Calculations on Mg2N5P3Si4Zn2 in P1 (+2% uniaxial strain along [100]) with PBE yield a mean electron effective mass of 0.59 m_e.

Calculations on ordered Sc0.8Ga0.2N in C2/m with PET-MAD-S 1.6 (machine-learned potential) yield a volume of 10.9 Å³/atom.

Calculations on MgCd3Zn2S6 in P3m1 (-2% biaxial strain in the (0001) plane) with PBE yield a lattice constant a of 3.963 Å, a lattice constant c of 20.25 Å, a density of 4.128 g/cm³, a mean distance to the nearest neighbour of 2.422 Å, a shortest distance from Zn to its first shell of neighbours of 2.343 Å and a longest distance from Zn to its first shell of neighbours of 2.405 Å.

Calculations on C6GeSi5 in P31m (+0.5% biaxial strain in the (10-10) plane) with PBE yield a lattice constant c of 5.155 Å, a density of 3.615 g/cm³, a mean distance to the nearest neighbour of 1.907 Å, a shortest distance from Si to its first shell of neighbours of 1.888 Å, a longest distance from Si to its first shell of neighbours of 1.924 Å and a strain normal to the (10-10) plane of -0.155 %.

With r²SCAN, we obtain for La2YSc3O9 in P3m1 a hole mass (harmonic mean over directions) of 3.974 m_e.

Calculations on Co2Ru3 in P-3m1 with MACE-MPA-0 (machine-learned potential) yield a volume of 13.8 Å³/atom.

Calculations on O8Si2SnTi in P3 (at 1.5 GPa) with PBEsol yield a lattice constant a of 5.168 Å, a lattice constant c of 9.417 Å, a density of 2.674 g/cm³, a mean distance to the nearest neighbour of 1.699 Å, a shortest distance from O to its first shell of neighbours of 1.608 Å and a longest distance from O to its first shell of neighbours of 1.936 Å.

With MACE-MPA-0 (machine-learned potential), we obtain for Pb3S2Se in P-3m1 a shear modulus (Hill average) of 23.51 GPa, a Young's modulus (Hill average) of 60.52 GPa, an elastic constant C11 of 76.81 GPa, an elastic constant C12 of 27.73 GPa, an elastic constant C13 of 37.38 GPa and an elastic constant C33 of 68.32 GPa.

With PBEsol, we obtain for BaO6SnSrZr in P4/nmm a highest zone-centre vibration of the computed cell of 803.4 cm⁻¹ and an energy relative to the F-43m order of -3.155 meV/atom.

Calculations on ordered In0.75Ga0.25As in R3m (+3.6% uniaxial strain along [0001], other dimensions held) with PBE yield a calculated band gap of 0.00 eV. Experimentally, unstrained In0.75Ga0.25As (alloy, F-43m) has a band gap of 0.57 eV (12 K, band-to-band photoluminescence peak).

Calculations on Co2Ge3Pt4 in Amm2 with PBE yield a formation energy of -0.25 eV/atom.

Calculations on Mg5O7Zn2 in R-3m with SevenNet-l3i5 (machine-learned potential) yield a shear modulus (Hill average) of 79.56 GPa, a Young's modulus (Hill average) of 202.8 GPa, an elastic constant C11 of 276.8 GPa, an elastic constant C12 of 94.95 GPa, an elastic constant C13 of 81.10 GPa and an elastic constant C33 of 283.3 GPa.

Calculations on rocksalt PbTe with revTPSS yield a bulk modulus of 43 GPa. Experimentally, it has a bulk modulus of 41 GPa (cubic, 293 K, polycrystal average from single-crystal data).

With MACE-MPA-0 (machine-learned potential), we obtain for CoFe3Ni in R3m a lowest optical phonon at the zone centre (negative if imaginary) of 54.88 cm⁻¹.

With r²SCAN, we obtain for B3 BeS a hole mass (harmonic mean over directions) of 0.467 m_e.

Calculations on TiHfC2 in P3m1 with PBEsol yield a density of states within about 0.2 eV of the Fermi level of 0.108 states/eV per atom.

Calculations on MoSe6Te2W3 in Pmm2 (+1% uniaxial strain along [001]) with LDA (remark: doubtful: the k-points may have missed a band edge, or a crossing of bands) yield a mean electron effective mass of 0.60 m_e.

With vdW-DF, we obtain for hcp Ir in P63/mmc a density of states within about 0.2 eV of the Fermi level of 1.323 states/eV per atom, a shear modulus (Hill average) of 115.4 GPa, a Young's modulus (Hill average) of 306.8 GPa and an energy relative to the fcc structure of 70.76 meV/atom. When Ir (Fm-3m) is measured, the shear modulus is 217 GPa and the Young's modulus is 517 GPa (polycrystal, annealed).

With MACE-MPA-0 (machine-learned potential), we obtain for Mn2AlSb in P21 (+1% uniaxial strain along [001]) an energy relative to the unstrained cell of 0.595 meV/atom and a uniaxial stress, positive in tension of 1.238 GPa.

With LDA, we obtain for CGeSi2 in Cm (-1% uniaxial strain along [010]) a calculated band gap of 0.00 eV.

Calculations on Ti3Zn in Pmm2 with PBEsol yield a formation energy of -0.04 eV/atom.

With PBE, we obtain for Au3Cd in Pm-3m (at 6 GPa) a lattice constant a of 4.148 Å, a density of 16.37 g/cm³, a mean distance to the nearest neighbour of 2.933 Å, a shortest distance from Cd to its first shell of neighbours of 2.933 Å, a longest distance from Cd to its first shell of neighbours of 2.933 Å and a change in volume of -4.395 %.

With AM05, we obtain for AlCoO3 in R-3 (at 6 GPa) (remark: doubtful) a hole mass (harmonic mean over directions) of 3.944 m_e.

Calculations on CoNiPt2Si2 in R3m (at 12 GPa) with PBEsol yield a density of states within about 0.2 eV of the Fermi level of 0.614 states/eV per atom.

With rSCAN, we obtain for Se4SnW in P3m1 a density of states within about 0.2 eV of the Fermi level of 0.260 states/eV per atom.

With PBEsol, we obtain for Al5NiTa2Ti2 in P4mm a formation energy of -0.40 eV/atom.

With r²SCAN, we obtain for CN2Ti2V in C2 (C2 order) (remark: doubtful: it includes the strain energy of another functional's geometry) an energy relative to the Immm order of -21.48 meV/atom.

With r²SCAN, we obtain for Cu2CdSnO4 in P-31m a formation energy of -1.14 eV/atom.

Calculations on CrOPdSe in Pm (+1.6% uniaxial strain along [001], other dimensions held) with SevenNet-0 (machine-learned potential) (remark: doubtful: it relaxed to a cell whose proportions differ from the given one's by over 8%) yield an energy relative to the unstrained cell of 3.019 meV/atom and a uniaxial stress, positive in tension of 3.811 GPa.

With LDA, we obtain for CuAu-ordered Ga0.5Al0.5N a formation energy of -1.45 eV/atom.

With PBE, we obtain for HfNbO8Zr2 in Pmm2 (-0.8% uniaxial strain along [001]) a longest distance from Hf to its first shell of neighbours of 2.072 Å and a mean transverse strain of 0.083 %.

With rev-vdW-DF2, we obtain for BrINi in R3m (+2% biaxial strain in the (0001) plane, other dimensions held) a mean distance to the nearest neighbour of 2.644 Å, a shortest distance from Ni to its first shell of neighbours of 2.619 Å and a longest distance from Ni to its first shell of neighbours of 2.694 Å.